Calculated properties

Task: estimate the HSE06 hybrid DFT result for orthorhombic Ca2CdAs2 in Cmc21.
Answer: computed bandgap energy 1.63 eV
As measured, Ca2CdAs2 (Cmc21) has a band gap of 1.0 eV (UV/vis absorption).

Task: estimate the r2SCAN meta-GGA result for ScTa(PO4)2(SO4) in Cc.
Answer: computed bandgap energy 3.78 eV

Q: What does r2SCAN meta-GGA give for BaScNi4P4 in P4/mmm?
A: The computed bandgap energy is 0.00 eV.

Task: estimate the r2SCAN meta-GGA result for cubic Ca3HgN in Pm-3m.
Answer: computed bandgap energy 0.37 eV

Q: What does r2SCAN meta-GGA give for rhombohedral Gd2Co7?
A: The computed bandgap energy is 0.00 eV.

Task: estimate the r²SCAN+rVV10 result for trigonal Zn2SeS in P3m1.
Answer: computed bandgap energy 2.09 eV

Q: What does GGA-PBEsol give for cubic CoPd3Si8 in Pm-3m?
A: The computed bandgap energy is 0.00 eV.

Q: What does DD-RSH-CAM give for monoclinic Ca2Mg2P3 in C2/m?
A: The computed bandgap energy is 1.33 eV.

Q: What does DD-RSH-CAM with spin-orbit coupling give for tetragonal Zn5SeS4 in I-4?
A: The computed bandgap energy is 3.83 eV.

Task: estimate the r2SCAN meta-GGA result for LaCuGa3 in I4mm.
Answer: computed bandgap energy 0.00 eV
As measured, it has a band gap of 0 eV (a metal, no gap).

Task: estimate the r²SCAN+rVV10 result for anti-Ruddlesden–Popper Ca4As2O.
Answer: computed bandgap energy 1.54 eV

Task: estimate the r²SCANh result for Ba4HgSn11O16 in Pm.
Answer: computed bandgap energy 1.79 eV

Task: estimate the r2SCAN meta-GGA result for calcium oxide (without spin polarization).
Answer: computed bandgap energy 4.20 eV
Experimentally, CaO (rocksalt, Fm-3m) has a band gap of 6.9 eV.

Q: What does HSE06 hybrid DFT give for cubic IrSbTe in P213?
A: The computed bandgap energy is 1.23 eV.

Task: estimate the HSE06 hybrid DFT result for Cu16Mg7FeO32 in P1.
Answer: computed bandgap energy 1.11 eV

Q: What does r2SCAN meta-GGA give for CoCu3 in R-3m?
A: The computed bandgap energy is 0.00 eV.

Q: What does HSE06 hybrid DFT give for tetragonal tin ditelluride in I4/mcm?
A: The computed bandgap energy is 0.00 eV.

Task: estimate the an optimally tuned hybrid with spin-orbit coupling result for LiAlTe2 in I-42d.
Answer: computed bandgap energy 3.49 eV

Task: estimate the HSE06 hybrid DFT result for CaCu2O2 in I41/amd.
Answer: computed bandgap energy 2.75 eV

Task: estimate the r²SCAN+rVV10 result for TiIrSn in F-43m.
Answer: computed bandgap energy 0.00 eV

Q: What does HSE06 hybrid DFT give for ZnAl2S4 in I-4?
A: The computed bandgap energy is 4.29 eV.
Measurements on ZnAl2S4 (layered hexagonal) find a band gap of 4.36 eV.

Task: estimate the HSE06 hybrid DFT result for hexagonal lithium peroxide in P63/mmc.
Answer: computed bandgap energy 4.45 eV
Experimentally, it has an optical gap of 3.0 eV (powder, 295 K, UV/Vis diffuse reflectance).

Q: What does HSE06 hybrid DFT give for monoclinic Ba3Ga2O6 in P21/c?
A: The computed bandgap energy is 4.77 eV.

Q: What does r2SCAN meta-GGA give for orthorhombic Fe5B6 in Cmmm?
A: The computed bandgap energy is 0.00 eV.

Task: estimate the r2SCAN meta-GGA result for orthorhombic LaAu4Ge2 in Cmmm.
Answer: computed bandgap energy 0.00 eV

Q: What does r2SCAN meta-GGA give for tetragonal HfNbN in P4/nmm?
A: The computed bandgap energy is 0.00 eV.

Task: estimate the r2SCAN meta-GGA result for tetragonal BaTi2Ir2 in I4/mmm.
Answer: computed bandgap energy 0.00 eV

Q: What does r²SCAN+D4 give for triclinic Ag4Ta7NbF48 in P1?
A: The computed bandgap energy is 1.32 eV.

Task: estimate the r2SCAN meta-GGA result for orthorhombic NaCu2Ga3 in Cmcm.
Answer: computed bandgap energy 0.00 eV

Task: estimate the HSE06 hybrid DFT result for triclinic KTe2F9 in P-1.
Answer: computed bandgap energy 6.14 eV

Task: estimate the r²SCAN+rVV10 result for orthorhombic platinum silicide.
Answer: computed bandgap energy 0.00 eV
When it is measured, the band gap is 0 eV (B31, a metal, no gap).

Q: What does r²SCANh give for triclinic Ga18O19(AsO4)5(NO3) in P1?
A: The computed bandgap energy is 3.81 eV.